At the DFT (r2SCAN) level, La4ScN4 [I4/m] shows an energy of formation of -1.38 eV/atom. According to DFT (r2SCAN), rhombohedral Hf4N3 [No. 166] has an energy of formation of -1.69 eV/atom. At the r2SCAN+rVV10 level, cubic Cd7MgTe8 [No. 216] shows an energy of formation of -0.58 eV/atom. At the HSEsol level, monoclinic Al31InSb16P16 [No. 5] shows an energy of formation of -0.44 eV/atom. According to DFT (r2SCAN), rhombohedral Mg3Li2 [No. 166] has an energy of formation of -0.04 eV/atom. According to DFT (PBEsol), tetragonal CoZr2 [No. 140] has an energy of formation of -0.28 eV/atom. As measured, CoZr2 (I4/mcm) has a formation enthalpy of -79.3 kJ/mol (by direct synthesis calorimetry). According to DFT (r2SCAN), hexagonal MgSc2N [No. 194] has an energy of formation of -1.07 eV/atom. At the optB86b-vdW level, tetragonal Zr2GeAsTe2 [No. 115] shows an energy of formation of -0.87 eV/atom. According to r2SCAN+rVV10, SrAg2GeTe4 [I222] has an energy of formation of -0.53 eV/atom. At the DFT (r2SCAN) level, Mo3FeB3 [Cmcm] shows an energy of formation of -0.44 eV/atom. According to r2SCAN+rVV10, monoclinic N2S3O [No. 9] has an energy of formation of 0.10 eV/atom. At the r2SCAN+U level, monoclinic Sn3Ni3Li4Sb2O16 [No. 8] shows an energy of formation of -1.82 eV/atom. According to HSE06+D3, defect chalcopyrite ZnGa2S4 [I-4] has an energy of formation of -0.89 eV/atom. At the DFT (r2SCAN) level, hexagonal GaCr3C2 [No. 194] shows an energy of formation of -0.06 eV/atom. According to HSEsol, Cs2PdI6 [I4/mmm] has an energy of formation of -0.91 eV/atom. According to r2SCAN+U, rhombohedral Ti2MgCaO6 [No. 146] has an energy of formation of -3.32 eV/atom.